DFT results

## Mn3S2Se [I-4m2], spins ferromagnetic
revPBE results
magnetic moment: 2.50 μB/atom

## cubic GeSe
LDA results
atomic volume: 21.0 A^3/atom
measured: GeSe (Pnma): volume = 22.91 Å³/atom (diffraction)

## Ga3AlO6 [R3], +1.5% biaxial strain in the (0001) plane
PET-OMAD-S (machine-learned potential) results
atomic volume: 9.6 A^3/atom

## TiMoN2 [P-3m1]
GGA-PBE results
D_calc: 7.175 g/cm³
average nearest-neighbor distance: 2.147 Å
cell parameter a: 2.876 Å
c: 22.20 Å

## cubic perovskite ZrBaO3, biaxial ε_∥ = +2.4%, (110) plane
GW (G0W0@PBE) results
theoretical bandgap: 4.27 eV
measured: unstrained ZrBaO3 (cubic perovskite, Pm-3m): band gap = 5.3 eV

## NiCoGeSi [P2_1], +3.6% [010] uniaxial strain
TPSS results
mean density of states in a window of roughly ±0.2 eV centred on E_F: 0.462 states/eV per atom
strain energy per atom: 7.046 meV per atom
axial stress under uniaxial loading (tensile positive): 6.315 GPa

## AgCl, sheet
HSE06 results
theoretical E_g^dir: 3.271 eV

## bcc Ir
LDA results
mean density of states in a window of roughly ±0.2 eV centred on E_F: 2.415 states/eV per atom
maximum local spin moment: 0.000 μ_B
structural energy difference ΔE relative to the fcc phase: 680.8 meV per atom